Computed values

| Formula | Space group | Case | measured | Functional | Remark | Result |
|---|---|---|---|---|---|---|
| InAu2Sb2 | I4/mmm | - | - | r²SCAN+SOC | doubtful: it includes the strain energy of another functional's geometry | formation enthalpy 0.1 eV/atom |
| BiInSe₃ | - | freestanding sheet, +1.6% biaxial strain in its plane | - | r2SCAN | without LO-TO splitting | maximum zone-center phonon frequency (no LO-TO splitting) 190 1/cm |
| PbSeTeZn | R3m | on the lattice of CdZnSeTe | - | PBE | without LO-TO splitting | maximum zone-center phonon frequency (no LO-TO splitting) 233 1/cm |
| ScBiSe2Te | - | sheet | - | HSE06 | - | calculated direct gap E_g,dir 2.283 eV |
| O₄TaY | Cmmm | - | O4TaY (P2/c): volume = 12.25 Å³/atom (diffraction) | SevenNet-l3i5 (machine-learned potential) | - | average volume per atom 14 Å3/atom |
| MoSSe₃V | P3m1 | on the lattice of WMoSSe3 | - | PBE | doubtful | DOS near E_F (about ±0.2 eV) 0.109 states/eV per atom; spin polarization near the Fermi level -37.26 %; maximum site-projected spin moment 1.258 μB |
| NbSSe | - | freestanding sheet, +0.5% biaxial strain in its plane | - | PBE | - | DOS near E_F (about ±0.2 eV) 0.946 states/eV per atom; strain energy E_s 0.614 meV per atom; average in-plane stress (tensile positive) 0.647 N/m |
| wurtzite AlN | P63mc | - | AlN (F-43m): highest zone-centre phonon = 646 cm⁻¹ (film, infrared spectroscopic ellipsometry) | r2SCAN | without LO-TO splitting | maximum zone-center phonon frequency (no LO-TO splitting) 740 1/cm |
| Ba₂Ni₄O₈Y | Cmmm | - | - | MACE-MPA-0 (machine-learned potential) | - | average volume per atom 14 Å3/atom |
| MoSeTe | - | freestanding sheet | - | LDA | - | mean 2D Young's modulus 105.4 N/m |
| Ca₂Cl₂O₂Zn | I4/mmm | at 10 GPa | - | PBEsol+D3 | without LO-TO splitting | maximum zone-center phonon frequency (no LO-TO splitting) 726 1/cm |
| CPbSnTa | P3m1 | - | - | rev-vdW-DF2 | - | average volume per atom 21 Å3/atom |
| SnSe | P63/mmc | - | - | r2SCAN | - | softest optical mode frequency at q = 0 (negative if unstable) -85.94 1/cm |
| CdGeMgO₆Si | R3 | - | - | PBE0@PBE | - | calculated energy band gap 5.3 eV |
| CsLiO₆Ta₂ | Fm3̄m | - | - | r2SCAN | - | calculated energy band gap 2.6 eV |
| PtCu3Al8 | C222 | +0.75% biaxial strain in the (001) plane | - | PET-OMat-S (machine-learned potential) | - | average volume per atom 15 Å3/atom |
| marcasite-type P₂Ru | Pnnm | - | - | MACE-MPA-0 (machine-learned potential) | - | softest optical mode frequency at q = 0 (negative if unstable) 151.7 1/cm |
| O₈Ti₃Zr | Pmm2 | - | - | PBEsol | - | average volume per atom 11 Å3/atom |
| AlGaInN₃ | Cc | - | - | HSE06@PBE | - | calculated direct gap E_g,dir 2.886 eV |
| Sc2InAl3Cd3O12 | Cm | - | - | r2SCAN | doubtful | hole effective mass m_h* harmonically averaged over directions 3.611 m₀ |
| Hf2ZrSiO8 | P2 | - | - | PBE+U | doubtful | hole effective mass m_h* harmonically averaged over directions 3.323 m₀ |
| GaN₃Sc₂ | Immm | - | - | PBEsol | - | hole effective mass m_h* harmonically averaged over directions 0.427 m₀ |
| P-AuBr | - | -4.5% uniaxial strain along [100], other dimensions held | - | PBE0@PBE | - | calculated direct gap E_g,dir 3.027 eV |
| AlAs₆Ga₄In | P3m1 | -1.5% uniaxial strain along [0001] | - | PBEsol | doubtful: the gap is so narrow that the bands may be inverted | conduction-band effective mass 0.14 m₀ |
| CdTe₂Zn | P3m1 | +1% biaxial strain in the (0001) plane | - | PBE | - | conduction-band effective mass 0.06 m₀ |
| CoMnNi₂ | Pmmm | -2.4% biaxial strain in the (001) plane, other dimensions held | - | PBE | not the ground state | calculated energy band gap 0.0 eV |
| Co₂Cu | P3̄m1 | +2% biaxial strain in the (0001) plane | - | PBEsol | - | DOS near E_F (about ±0.2 eV) 0.750 states/eV per atom; ⟨v_F⟩ 3.680 10⁵ m/s; spin polarization near the Fermi level -56.11 %; maximum site-projected spin moment 1.604 μB; ⟨σ_∥⟩ (tension positive) 8.198 GPa |
| ellisite (Tl3AsS3) | R3m | at 2 GPa | Tl3AsS3 (R3m) at ambient pressure: volume = 26.41 Å³/atom (diffraction) | r2SCAN | - | average volume per atom 26 Å3/atom |
| Br₃CsV | P6₃/mmc | +1.5% biaxial strain in the (10-10) plane | - | r2SCAN | not the ground state | calculated energy band gap 1.8 eV |
| PW | P6₃mc | - | PW (MnP-type, Pnma): density = 12.3 g/cm³ | r2SCAN | - | volumetric mass density 10.89 g/cm^3; average nearest-neighbor distance ⟨d_NN⟩ 2.381 Å; lattice parameter a 3.059 Å; lattice constant c 8.083 Å; P-site bond length averaged over the 4 nearest neighbours 2.397 Å |
| AlC₂Nb₃ | P6₃/mmc | +2% biaxial strain in the (0001) plane | - | PBEsol | - | average volume per atom 14 Å3/atom |
| HgNa₃ | Fm3̄m | - | - | PBEsol | - | DOS near E_F (about ±0.2 eV) 0.413 states/eV per atom; ⟨v_F⟩ 8.039 10⁵ m/s |